Computed values

compound; symmetry; case; theory; remark; result; experiment
orthorhombic Nb-Cu-Ag compound Nb₆Cu₃Ag; Amm2, #38; -1.5% equibiaxial strain in (010); HSE06; -; volume 16 Å³ per atom; -
trigonal Pd-Ga compound Pd₂Ga₃; P3̄m1, #164; -; LAK; -; volume 17 Å³ per atom; -
tetragonal potassium gallium hydride (K₂GaH₅); P4/mmm, #123; in the K₂AlH₅ lattice; PBEsol+D3(BJ); -; lowest zone-centre optic mode frequency (negative when imaginary) 95.28 cm^-1; -
monoclinic InB₃N₄; Cm, #8; -; LDA; doubtful; hole conductivity effective mass (directional harmonic mean) 0.924 m_e; -
VWIrNi; Pmmm; -; PBEsol; -; "lowest zone-centre optic mode frequency (negative when imaginary) 138.8 cm^-1; electron-phonon coupling strength λ 0.361; electronic mean free path ℓ at 300 K 8.139 nm"; -
tetragonal Fe-Cd-Ag compound FeCd₂Ag; P4/mmm, #123; +3% equibiaxial strain in (001); HSE06; -; net magnetic moment μ 0.8 μB/atom; -
wurtzite BeO; P63mc; -1% biaxial strain in the (10-10) plane; HSE06; -; calculated bandgap 9.7 eV; unstrained BeO (P63mc): band gap 10.6 eV
rhombohedral molybdenum oxide (Mo₂O₃); R3̄c, #167; +0.5% [112̄0] uniaxial strain; HSE12s; -; volume 10 Å³ per atom; -
monoclinic Ba₃SiSe₃SO; Cm, #8; -; r²SCAN+D3(BJ)-ATM; -; E_form -2.1 eV per atom; -
cubic Ni-Au-Ga compound Ni₂AuGa; Fm3̄m, #225; -; MACE-MPA-0 (machine-learned potential); doubtful: the cell is unstable against strain in DFT; "elastic stiffness constant C11 160.8 GPa; elastic stiffness constant C12 171.5 GPa; elastic stiffness constant C44 29.65 GPa"; -
monoclinic strontium calcium magnesium sulfide (SrCaMgS₃); C2/c, #15; -; PBEsol+D3(BJ); -; volume 22 Å³ per atom; -
monoclinic lead zirconium titanium oxide (Pb₂ZrTiO₆); Cm, #8; -1.5% equibiaxial strain in (010); MACE-MPA-0 (machine-learned potential); -; "strain energy 4.241 meV atom⁻¹; average in-plane normal stress (+ tensile, − compressive) -3.131 GPa"; -
tetragonal silver gallium selenide (AgGaSe₂); P4₂/m, #84; -; r2SCAN; -; "Hill-averaged shear modulus G_H 4.06 GPa; modulus of elasticity (Hill average) 10.55 GPa; elastic stiffness constant C11 13.61 GPa; elastic stiffness constant C12 0.85 GPa; elastic stiffness constant C13 4.42 GPa"; -
fluorite-type LuH2; Fm-3m; +4.5% shear strain between [001] and [110]; PET-OMat-S (machine-learned potential); -; "strain energy 5.573 meV atom⁻¹; shearing stress (τ) 3.770 GPa"; -
hexagonal zirconium selenide (Zr₂Se); P6₃/mmc, #194; +1.5% equibiaxial strain in (112̄0); r2SCAN; -; volume 22 Å³ per atom; unstrained Zr2Se (Pnnm): volume 19.98 Å³/atom (diffraction)
dhcp Cu; -; -; HSEsol; doubtful; Fermi velocity averaged over the Fermi surface 14.01 10⁵ m/s; -